Calculated properties

Crystal & Symmetry & Method & Volume [Å³ per atom] & expt. \\
\hline
Sc₂Cu₂Ra₄O₉ & Fmmm & r2SCAN+U & 16.7 & - \\
GaIr₃La₂ & R3̄m & r²SCAN & 19.1 & - \\
(C₄H₁₀N₂)(C₆H₆O₂) & P1̄ & r2SCAN+rVV10 & 7.8 & volume = 8.25 Å³/atom (150 K, diffraction) \\
Zr₂MnK₂Se₆ & C2/m & r2SCAN+rVV10 & 27.4 & - \\
Pt₄Rh₂V & C2/m & r²SCAN & 14.5 & - \\
Ga₃AuRh₄ & P4/mmm & r²SCAN & 14.2 & - \\
GaCuBaGe₂ & I4̄m2 & r²SCAN & 21.1 & - \\
Tl4GeSiS6 & P1 & r2SCAN+rVV10 & 26.1 & - \\
C₁₆H₃₀N₄O₂S₂ & P1̄ & r2SCAN+rVV10 & 8.5 & - \\
WV & Cmmm & r²SCAN & 14.6 & - \\
Ac₃LaCs₄Te₈ & R3̄m & r2SCAN+rVV10 & 44.9 & - \\
UTlBr₄ & C2/c & r2SCAN+U & 34.7 & - \\